DFT results

1. CsRbAg4I6 (space group Amm2), +2.4% uniaxial strain along [010]: PBEsol volume 38.1 A^3/atom
2. zinc-blende aluminium arsenide (space group F-43m): GFN1-xTB (tight binding) volume 21.7 A^3/atom; vs observed: volume 22.67 Å³/atom (diffraction)
3. rutile-type beryllium difluoride (space group P4_2/mnm): r2SCAN volume 7.6 A^3/atom; vs observed: BeF2 (P6222): volume 12.43 Å³/atom (diffraction)
4. magnesium indium aluminum oxide (MgInAlO4) (space group R3m), +0.5% uniaxial strain along [0001]: SevenNet-l3i5 (machine-learned potential) volume 11.6 A^3/atom
5. silver thallium iodide (AgTlI2) (space group I4/mcm), +1% biaxial strain in the (001) plane: PBEsol volume 32.2 A^3/atom; vs observed: unstrained AgTlI2 (I4/mcm): volume 33.30 Å³/atom (diffraction)
6. indium aluminum nitride (In2AlN3) (space group P3m1): LDA volume 13.4 A^3/atom
7. barium ruthenium tantalum oxide (Ba2RuTaO6) (space group Fm-3m): MACE-MPA-0 (machine-learned potential) volume 13.8 A^3/atom
8. strontium bismuth tantalum oxide (space group I4/mmm), at 4 GPa: PBEsol volume 12.9 A^3/atom; vs observed: SrBi2Ta2O9 (I4/mmm) at ambient pressure: volume 13.85 Å³/atom (diffraction)
9. SiSn (space group C2/c): MACE-MPA-0 (machine-learned potential) volume 27.1 A^3/atom
10. 2H-gold: EAM (force field) volume 17.0 A^3/atom; vs observed: volume 17.77 Å³/atom (diffraction)
11. SrAgOF (space group P4/nmm), at 4 GPa: WC volume 14.6 A^3/atom
12. RuVO4 (space group P21/c), -2% biaxial strain in the (001) plane: PBEsol volume 8.9 A^3/atom